Computed values

With optB88-vdW, we obtain for Sc2C (discandium carbide) (space group Fd-3m) (remark: doubtful: it includes the strain energy of another functional's geometry) a formation energy of -0.61 eV/atom. Calculations on TiV2C (space group Cmcm) with DFT-PBEsol yield a volume of 11.2 Å³/atom. With r²SCAN0, we obtain for CaTi2O4-type magnesium aluminate a calculated smallest direct gap of 8.778 eV. With mBJ, we obtain for ZrRhBi (space group F-43m) (on the lattice of ZrRhSb) a calculated smallest direct gap of 1.816 eV. With DFT (LDA), we obtain for Y4NS3 (space group Cmmm) a formation energy of -2.20 eV/atom. Calculations on ZrRuTe (space group F-43m) (+1.6% uniaxial strain along [111]) with N12 yield a lowest optical phonon at the zone centre (negative if imaginary) of 181.7 cm⁻¹. Calculations on Y2ZnGeO6 (space group R-3) with DFT (r2SCAN) (remark: doubtful) yield a hole mass (harmonic mean over directions) of 1.614 m_e. Calculations on Ga7P3AsSb3 (space group R3m) with DFT (r2SCAN) yield a density of 5.011 g/cm³, a mean distance to the nearest neighbour of 2.449 Å, a lattice constant a of 4.087 Å, a lattice constant c of 70.17 Å and a mean distance from the Ga site to its 4 nearest neighbours of 2.507 Å. Calculations on BeZn5O6 (space group P31m) with HSE06+BSE yield a refractive index at 589 nm with excitons of 2.079. Calculations on Y4GaN5 (space group Immm) with DFT (r2SCAN) yield a lowest optical phonon at the zone centre (negative if imaginary) of -237.8 cm⁻¹, a mean electronic relative permittivity of 8.815 and a long-wavelength refractive index (mean over directions) of 2.969. With DFT-PBEsol, we obtain for ordered Cd0.2Hg0.6Zn0.2Te (space group R3m) a bulk modulus of 43 GPa. Calculations on MgPtIn (space group F-43m) with DFT (LDA) yield a density of states within about 0.4 eV of the Fermi level of 0.432 states/eV per atom. Calculations on Sc2MgO4 (space group R3m) with DFT (r2SCAN) yield a hole mass (harmonic mean over directions) of 1.050 m_e. With DFT-PBEsol, we obtain for LiScNiGe (space group F-43m) a hole mass (harmonic mean over directions) of 0.387 m_e, a shear modulus (Hill average) of 74.99 GPa, a Young's modulus (Hill average) of 183.7 GPa, an elastic constant C11 of 182.5 GPa and an elastic constant C12 of 75.71 GPa. With DFT-PBEsol, we obtain for TaNiGe2 (space group P4/mmm) a volume of 14.4 Å³/atom. With DFT-PBEsol, we obtain for Zr2PdAuCu2In2 (space group P-4m2) (cell parameters taken from Zr2PdNiCu2In2) a resistivity at 300 K of 17.7 μΩ cm. Calculations on CsCl-type ruthenium aluminide (ε_[111] = -3%, uniaxial) with rev-vdW-DF2 (remark: without LO-TO splitting) yield a highest zone-center phonon of 355 cm-1. With BEEF-vdW, we obtain for Ti3Cu (space group Pm-3n) a bulk modulus of 119 GPa. Calculations on ordered Mg0.25Zn0.75Se0.75Te0.25 (space group P3m1) ((11-20) biaxial strain, ε = -0.5%) with DFT-PBEsol yield a lowest optical phonon at the zone centre (negative if imaginary) of 36.85 cm⁻¹. With DFT (r2SCAN), we obtain for zinc-blende cadmium telluride (space group F-43m) (ε_[001] = +2%, uniaxial) a lowest optical phonon at the zone centre (negative if imaginary) of 135.3 cm⁻¹, a mean lattice thermal conductivity at 300 K of 6.821 W/(m K), a lattice thermal conductivity across the c axis at 300 K of 6.731 W/(m K), a lattice thermal conductivity along the c axis at 300 K of 7.000 W/(m K) and a mean lattice thermal conductivity at 300 K with a single isotope of each element of 6.973 W/(m K). In experiments on unstrained CdTe (F-43m), the thermal conductivity is 0.06 W/(cm K) (298 K, approximate value), the thermal conductivity is 6.28 W/(m K) and the thermal conductivity is 7.5 W/(m K) (300 K). Calculations on Mg4Te7O (space group R3) with PET-OMAD-S (machine-learned potential) yield a highest zone-centre vibration of the computed cell of 406.2 cm⁻¹. Calculations on Ag2Si (space group R-3m) with WC yield a density of states within about 0.2 eV of the Fermi level of 0.238 states/eV per atom. Calculations on MgCdInBi (space group Pmmm) (uniaxial [001] strain of -2.4%, laterally clamped) with r²SCAN+SOC yield a density of states within about 0.2 eV of the Fermi level of 0.375 states/eV per atom and a mean Fermi velocity of 9.532 10⁵ m/s. With AM05, we obtain for ordered Mg0.25Cd0.75Te0.5S0.5 (space group Fmm2) a bulk modulus of 46 GPa.